First-principles data

| Crystal | Space group | Case | Theory | Remark | Result | measured |
|---|---|---|---|---|---|---|
| ScInGaN3 | P3m1 | -0.75% uniaxial strain along [0001] | r²SCAN | - | average transverse strain 0.143 % | - |
| rhombohedral Ba$_{3}$LaO$_{9}$Y$_{3}$ | R3 | - | r²SCAN | - | ΔH$_{f}$ -3.42 eV/atom | - |
| orthorhombic CaCd$_{3}$O$_{4}$ | Pmmm | - | MACE-MPA-0 (machine-learned potential) | - | Hill shear modulus 46.14 GPa; modulus of elasticity (Hill average) 121.7 GPa; ν$_{H}$ 0.319; longitudinal sound speed in the polycrystalline material 5.100 km s⁻¹; polycrystalline transverse sound velocity 2.627 km s⁻¹; Θ$_{D}$ (elastic) 366.0 K | - |
| tetragonal H$_{2}$SeSr$_{2}$ | I4/mmm | - | GGA-PBEsol | - | bulk modulus 44 GPa | - |
| orthorhombic Ba$_{3}$CaSe$_{4}$ | Cmmm | - | GGA-PBEsol | - | bulk modulus 42 GPa | - |
| rhombohedral K$_{2}$O$_{8}$PbSe$_{2}$ | R$\bar{3}$m | -1.6% biaxial strain in the (11-20) plane | GGA-PBEsol | - | energy relative to the unstrained structure 1.850 meV per atom; average in-plane stress (tensile positive) -1.252 GPa | - |
| orthorhombic CdMg$_{3}$Rh$_{2}$ | Cmmm | - | GGA-PBEsol | - | DOS near E$_{F}$ (about ±0.2 eV) 0.434 states/eV per atom | - |
| zircon-type ScVO4 | I41/amd | - | r²SCAN | - | direction-averaged lattice contribution to the thermal conductivity at room temperature 4.426 W/m·K; in-plane (⊥ c) lattice thermal conductivity at room temperature 4.532 W/m·K; c-axis lattice thermal conductivity at room temperature 4.213 W/m·K; average lattice thermal conductivity of the isotopically pure crystal at room temperature 4.429 W/m·K | - |
| triclinic AuKO$_{8}$Se$_{2}$ | P$\bar{1}$ | - | PBE0 | - | calculated E$_{g}$ 4.62 eV | - |
| tetragonal AlFeMnMo | P4mm | - | MACE-MPA-0 (machine-learned potential) | - | Hill shear modulus 95.23 GPa; modulus of elasticity (Hill average) 238.5 GPa; C$_{11}$ 241.4 GPa; C$_{12}$ 115.6 GPa; C$_{13}$ 114.7 GPa; C$_{33}$ 273.7 GPa | - |
| monoclinic Al$_{2}$Cu$_{2}$SeTe$_{3}$ | C2 | - | GGA-PBEsol | doubtful | low-frequency dielectric constant 11.5 | - |
| hexagonal BaBiRb | P6$_{3}$/mmc | - | optB88-vdW | doubtful: the gap is so narrow that the bands may be crossed or inverted | calculated E$_{g}$ 0.07 eV | - |
| cubic S$_{8}$SnSr$_{6}$ | Fm$\bar{3}$m | on the lattice of Ca6SnS8 | GGA-PBEsol | doubtful | low-frequency dielectric constant 10.2 | - |
| trigonal CN$_{5}$Ti$_{6}$ | P$\bar{3}$m1 | - | GGA-PBEsol | - | frequency of the lowest Γ-point optical mode (negative values denote imaginary frequencies) 132.1 1/cm; phonon-limited basal-plane resistivity at room temperature 16.17 μΩ·cm; c-axis ρ$_{e}$-ph at room temperature 20.11 μΩ·cm; e-ph coupling constant 0.588; electron MFP at room temperature 4.940 nm | - |
| Y2NiAuC | P4/mmm | - | MACE-MPA-0 (machine-learned potential) | - | Hill shear modulus 46.21 GPa; modulus of elasticity (Hill average) 120.9 GPa; C$_{11}$ 163.0 GPa; C$_{12}$ 60.78 GPa; C$_{13}$ 62.26 GPa; C$_{33}$ 270.4 GPa | - |
| chalcopyrite BeSiN2 | I-42d | at 2.5 GPa | GGA-PBEsol | - | V/N 8.3 A^3/atom | BeSiN2 (Pna21) at ambient pressure: volume = 8.36 Å³/atom (diffraction) |
| monoclinic Br$_{3}$ILa$_{4}$Pt$_{4}$ | Cm | - | PET-OMat-S+D3(BJ) (machine-learned potential) | - | ΔH$_{f}$ -1.52 eV/atom | - |
| cubic CuMgPtTi | F$\bar{4}$3m | - | HSE | - | ΔH$_{f}$ -0.58 eV/atom | - |
| monoclinic Cd$_{2}$Se$_{3}$TeZn$_{2}$ | C2 | - | Stillinger-Weber (force field) | - | V/N 26.6 A^3/atom | - |
| orthorhombic Cl$_{2}$LiTl | Cmcm | +3% biaxial strain in the (010) plane | CHGNet 0.3.0 (machine-learned potential) | - | V/N 27.4 A^3/atom | - |
| trigonal Mo$_{2}$NiRu$_{3}$ | P3m1 | +0.75% shear strain between [11-20] and [1-100] | LDA | - | DOS near E$_{F}$ (about ±0.2 eV) 1.065 states/eV per atom | - |
| trigonal CSiSn$_{6}$ | P3m1 | +1.5% biaxial strain in the (0001) plane, other dimensions held | GFN1-xTB (tight binding) | - | frequency of the lowest Γ-point optical mode (negative values denote imaginary frequencies) -37.84 1/cm | - |
| monoclinic C$_{2}$NbTaW | P2/m | - | GGA-PBEsol | - | average distance from Nb to its 3 nearest neighbors 2.163 Å; average distance from W to its 3 nearest neighbors 2.117 Å | - |
| Pb5ZnSe6 | C2/m | - | HSE | - | V/N 27.8 A^3/atom | - |
| orthorhombic CNZr$_{4}$ | Cmmm | -2% biaxial strain in the (010) plane | HSEsol | - | V/N 15.7 A^3/atom | - |
| orthorhombic BaMgSb$_{2}$Sr | Cmc2$_{1}$ | - | MACE-MPA-0 (machine-learned potential) | - | frequency of the lowest Γ-point optical mode (negative values denote imaginary frequencies) 50.03 1/cm | - |
| monoclinic AgAuGa$_{4}$In$_{2}$La$_{2}$ | C2 | +1.6% biaxial strain in the (001) plane | r²SCAN | - | DOS near E$_{F}$ (about ±0.2 eV) 0.279 states/eV per atom; average in-plane stress (tensile positive) 2.144 GPa | - |
| monoclinic HgNO$_{2}$ (mercurous nitrite) | P2$_{1}$/c | at 1.5 GPa | DD-RSH-CAM+SOC | - | calculated lowest direct bandgap 4.399 eV | - |
| PdNiAgIn2 | P3m1 | at 8 GPa | PBEsol+DMFT | - | largest long-lived d-shell local moment in the paramagnetic state 0.056 μ_B; maximum instantaneous local moment of a d shell 0.926 μ_B; quasiparticle mass enhancement 1/Z 1.109 | - |
| Sn7C | P-43m | - | r²SCAN | - | calculated density 5.883 g/cm^3; avg. NN distance r$_{NN}$ 2.507 Å; a 6.197 Å; average distance from C to its 4 nearest neighbors 2.314 Å; average distance from Sn to its 4 nearest neighbors 2.754 Å | - |
| cubic BaBiK | F$\bar{4}$3m | - | N12-SX | - | calculated E$_{g}$ 1.23 eV | - |
| monoclinic GaInN$_{4}$Sc$_{2}$ | C2/m | - | r²SCAN | without LO-TO splitting | highest phonon wavenumber at q = 0 (without LO–TO splitting) 643 1/cm | - |